First-principles data

Crystal & Symmetry & experimental value & Theory & Volume [Å³ per atom] \\
\hline
In1 Nb3 & Pm$\bar{3}$n & volume = 18.64 Å³/atom (diffraction) & r²SCAN & 18.7 \\
ordered OsGe$_{0.25}$Si$_{0.75}$ & R$\bar{3}$m & - & r²SCAN & 13.0 \\
Al1 Lu1 Mg1 O4 & Pnma & - & r²SCAN & 9.9 \\
La3BiS2 & P-3m1 & - & r2SCAN+rVV10 & 28.6 \\
WPt3 & P2/m & - & r²SCAN & 15.3 \\
F1 Ga3 Mn1 Nb12 O35 & P1 & - & r²SCAN & 11.9 \\
Al1 Sc1 Y1 & I4/mmm & - & r²SCAN & 25.5 \\
Al5 Cs2 Ru12 Sb2 Zr9 & P$\bar{4}$m2 & - & PBEsol & 19.3 \\
BaPbF$_{6}$ (barium hexafluoroplumbate) & R$\bar{3}$m & volume = 15.08 Å³/atom (diffraction) & r²SCAN & 15.9 \\
N9 Nb2 Zr7 & Fm$\bar{3}$m & - & r²SCAN & 11.8 \\
C1 N4 Si2 & Aea2 & - & r2SCAN+rVV10 & 13.1 \\
Li5 Na1 Nb2 O24 Si8 & P1 & - & r²SCAN & 11.3 \\
RbCdAs & P63/mmc & - & r²SCAN & 32.3 \\
Ba2 N3 Sb1 & Cmc2$_{1}$ & - & r²SCAN & 18.6 \\
Al1 Cu1 S4 Zn2 & P$\bar{4}$2m & - & HSE06 & 19.3 \\
F7 Ga1 Pd1 & C2/c & - & r2SCAN+rVV10 & 12.3 \\